First-principles data

HfCo6Si6 (P6/mmm), Fe substituting for Co, 5.56% Fe; HSE06 (remark: doubtful: the cells may differ in a second way, such as a distortion that only some of them made, so their differences needn't come from the stated change); near-Fermi-level density of states (DOS, window half-width ≈ 0.4 eV) 0.275 states/eV per atom
LaMg₈Ca₃ (#160), neutral Caᵢ defect, 48-atom supercell, elemental reference states; PBEsol (remark: doubtful); ΔEf 2.29 eV
stannite CdCu₂GeSe₄ (#121), Sb_Cd defect, 1 out of 5; HSE06; computed largest Eg near the Fermi energy 0.581 eV; computed HOMO-LUMO gap 0.545 eV; total magnetic moment per cell 1 μB; largest local magnetic moment (spin contribution) 0.357 μB [experimental value: undoped CdCu2GeSe4 (tetragonal stannite, I-42m): band gap 1.2 eV (single crystal, 300 K, optical absorption)]
Al₄Ga₂InSc₃N₁₀ (#5); HSE06; density 4.348 g/cc; nearest-neighbor distance averaged over all atoms 1.969 Å; a 4.583 Å; cell parameter along the b axis 23.17 Å; cell parameter along the c axis 4.582 Å; β (conventional cell) 90.05 degrees
Ga2Al4N5As (Cm); PBEsol; near-Fermi-level density of states (DOS, window half-width ≈ 0.4 eV) 0.048 states/eV per atom
Mo₂WS₆ (#8), 2D slab, 4L; rev-vdW-DF2 (remark: doubtful); ionization potential 5.53 eV
InCdTlBr₆(11-20) slab (#149), 7.0 Å thin film; LDA; electron affinity 4.41 eV
GeSiC (#1), neutral Hᵢ defect, 48-atom supercell, elemental reference states; r²SCAN+rVV10+SOC (remark: doubtful: it includes the strain energy of another functional's geometry); ΔEf 0.24 eV
LaAcRb₂Se₄ (#10); r²SCAN+D3(BJ); computed largest Eg near the Fermi energy 2.720 eV; computed HOMO-LUMO gap 2.720 eV
GaIn₆Ca (#123), neutral Vac_In defect (site 2 of 2), 32-atom supercell, elemental reference states; PBEsol; ΔEf 0.76 eV
famatinite-type Ga₃InN₄(100) slab, 11.6 Å thin film; r2SCAN; electron affinity 3.94 eV
Al₃AuNi₄ (#123), Zn_Al defect (site 1 of 3), 1 out of 12; PBEsol; near-Fermi-level density of states (DOS, window half-width ≈ 0.4 eV) 0.470 states/eV per atom
Ru3CuAl6 (C2); r2SCAN; near-Fermi-level density of states (DOS, window half-width ≈ 0.4 eV) 0.325 states/eV per atom
CoIr₃Ru₃(11-20) slab (#160), 6.7 Å thin film; r2SCAN (remark: doubtful); surface formation energy 2.97 J m-2
GaIn₄As₂Sb₃(100) slab (#44), 6.7 Å thin film; r2SCAN; electron affinity 4.42 eV
In2AlAs3 (P21), neutral As vacancy (next to 1 Al and 3 In), 48-atom cell; r2SCAN; average outward displacement of the defect's nearest neighbors -0.201 Å; maximum host-atom displacement 0.714 Å